Compound; Space group; observed; Theory; Remark; Result
Sc4SnGe2; I-42d; -; DFT-r2SCAN; -; density of states at the Fermi energy 0.16 per eV per atom
ZrNi4P2; P42/mnm; -; DFT-r2SCAN; -; "intensity reflection coefficient at 450 nm 43 %; intensity reflection coefficient at 550 nm 43 %; intensity reflection coefficient at 633 nm 46 %; intensity reflection coefficient at 650 nm 49 %"
Sc2Au3Zn; P-3m1; -; DFT-r2SCAN; -; "intensity reflection coefficient at 450 nm 40 %; intensity reflection coefficient at 550 nm 47 %; intensity reflection coefficient at 633 nm 60 %; intensity reflection coefficient at 650 nm 62 %"
La5GeBi2; Pnma; -; r2SCAN+rVV10; -; total DOS at the Fermi energy calculated with SOC 0.62 per eV per atom
SrIr2; P63/mmc; -; DFT-r2SCAN; -; "interband part of Im ε(ω) at a photon energy of 0.5 eV 35; interband part of Im ε(ω) at a photon energy of 0.75 eV 43; interband part of Im ε(ω) at a photon energy of 1 eV 47; interband part of Im ε(ω) at a photon energy of 1.25 eV 43; interband part of Im ε(ω) at a photon energy of 1.5 eV 35; interband part of Im ε(ω) at a photon energy of 2 eV 26"
MgNi2Pt9; P4/mmm; -; DFT-r2SCAN; -; Vzz(Mg) 0.02 ×10²¹ V/m²
Fe2C (diiron carbide); Pnnm; -; DFT-r2SCAN; -; "lightness (L*) 76; a* (CIELAB colour) 0.00; b* value 1; CIELAB chroma 1"
Y3Mg3Ag2Ga; P-62m; -; DFT-r2SCAN; -; "spectral width of the hyperbolic regime 0.00 eV; interband ε2 averaged over 800–2500 nm 35"
RbAgS; Cmcm; -; r2SCAN+rVV10; -; "number of electrons in occupied 4p states per Rb atom 6.0; Rb 4p-band center vs. VBM (occupied states) -10.74 eV; number of electrons in occupied 4d states per Ag atom 9.7; Ag 4d-band center vs. VBM (occupied states) -3.65 eV; number of electrons in occupied 3p states per S atom 5.1; S 3p-band center vs. VBM (occupied states) -1.80 eV"
Na2SrCdAs2; Pmc21; -; r2SCAN + spin-orbit coupling; -; "SO split-off energy 0.24 eV; spin splitting ΔEVB 13 meV; k-linear spin-splitting coefficient of the valence band 0.65 eV Å; energy separation of the spin-split conduction bands 0.00 meV"
Na4PbF6; Cmcm; -; r2SCAN + spin-orbit coupling; -; "spin splitting ΔEVB 0.00 meV; k-linear spin-splitting coefficient of the valence band 0.00 eV Å; energy separation of the spin-split conduction bands 0.00 meV; CB spin-splitting coefficient α 0.00 eV Å"
Au2CuGe; P4/mmm; -; DFT-r2SCAN; metallic, and in good metals electrons carry most of the heat; "B/G 5.65; longitudinal sound velocity vL 3.38 km/s; transverse speed of sound 1.28 km/s; vm 1.45 km/s; ΘD 171 K; minimum lattice thermal conductivity 0.52 W/m·K"
triclinic silver dimolybdate; -; smallest direct gap 2.71 eV (diffuse reflectance), band gap 2.63 eV (diffuse reflectance); DFT-HSE06; -; "computed direct gap Eg^dir 2.83 eV; computed band gap with SOC 2.74 eV"
RbReCl6; R-3; -; r2SCAN+rVV10; -; "plasma frequency 0.87 eV; root mean square (RMS) electron velocity on the Fermi surface 1.41 ×10⁵ m/s; ρ0λ product 97.4 ×10⁻¹⁶ Ω m²; lowest free-carrier plasma energy 0.67 eV; maximum plasma energy ħω_p 0.95 eV; ρλ product along the best axis 81.8 ×10⁻¹⁶ Ω m²"
Co5ZnAl4; P4/mmm; -; DFT-r2SCAN; -; "average Bader volume of Co 16.6 Å^3; average Bader volume of Zn 11.2 Å^3; average Bader volume of Al 5.0 Å^3"
GaTaSe2; P-6m2; -; DFT-r2SCAN; -; "mean atoms-in-molecules (AIM) charge on Ga 0.27 e; mean atoms-in-molecules (AIM) charge on Ta 1.52 e; mean atoms-in-molecules (AIM) charge on Se -0.90 e"